First-principles data

We ran GGA-PBEsol on ordered GaP$_{0.25}$As$_{0.75}$ in Pc (ε$_{biax}$ = +1% in the (010) plane) and found that its a is 6.929 Å, its unit-cell edge length b is 7.884 Å, its c-axis length is 6.928 Å, its density is 4.974 g/cc, its mean nearest-neighbour distance is 2.412 Å and its shortest bond length from As to its first coordination sphere is 2.439 Å.
We ran r²SCAN+D3(BJ) on Ga$_{4}$TeSe$_{2}$S in P3m1 and found that its calculated E$_{g}$ (direct) is 0.743 eV.
When InScN2 in P-4m2 (+0.5% biaxial strain in the (001) plane) is calculated with GGA-PBEsol, the E$_{strained}$ − E$_{unstrained}$ is 0.233 meV per atom and the mean in-plane stress σ$_{∥}$ (positive = tensile) is 0.620 GPa.
When cubic Sc2O3 in Ia-3 is calculated with LDA, the calculated E$_{g}$ (direct) is 3.715 eV. As measured, it has an optical gap of 5.65 eV (polycrystal, Tauc analysis of the UV absorption edge).
When NbMo$_{3}$N$_{4}$ in P$\bar{6}$m2 (P$\bar{6}$m2-ordered, unlike-pair fraction 6%) is calculated with GGA-PBEsol, the electronic density of states near the Fermi level (within about 0.4 eV) is 0.444 states/eV per atom.
We ran SevenNet-l3i5 (machine-learned potential) on PtAgCuAl in Pmmm and found that its V/N is 14.8 Å³/atom.
When TmAgGe in P$\bar{6}$2m (ε$_{biax}$ = -3% in the (0001) plane) is calculated with MACE-MPA-0 (machine-learned potential), the E$_{strained}$ − E$_{unstrained}$ is 17.44 meV per atom and the mean in-plane stress σ$_{∥}$ (positive = tensile) is -4.819 GPa.
We ran PET-OMat-S (machine-learned potential) on ordered Cd$_{0.2}$Mg$_{0.8}$O in I$\bar{4}$m2 (-2.4% biaxial strain parallel to (001), zero out-of-plane strain) and found that its E$_{strained}$ − E$_{unstrained}$ is 11.36 meV per atom and its mean in-plane stress σ$_{∥}$ (positive = tensile) is -6.064 GPa.
When CdInAlO$_{4}$ in Imma (ε$_{biax}$ = +1.5% in the (001) plane) is calculated with GGA-PBE, the direction-averaged hole mass m$_{h}$ (harmonic mean) is 1.375 m_e, the E$_{strained}$ − E$_{unstrained}$ is 2.546 meV per atom and the mean in-plane stress σ$_{∥}$ (positive = tensile) is 2.251 GPa.
We ran PET-OMAD-S (machine-learned potential) on Sn2Pb3Ge5 in R3m (remark: without LO-TO splitting) and found that its highest optical phonon frequency at Γ is 209 cm-1.
When FeCr$_{2}$S$_{4}$ in Fd$\bar{3}$m ([110] axis strained uniaxially by +2.4%) is calculated with r²SCAN, the magnetic moment is 0.29 Bohr magnetons per atom. Experiment gives unstrained FeCr2S4 (spinel, Fd-3m) a saturation moment per atom of 0.227 μB.
When InBiS2 in P-6m2 (at 3 GPa) is calculated with PET-OMat-S (machine-learned potential), the V/N is 27.3 Å³/atom.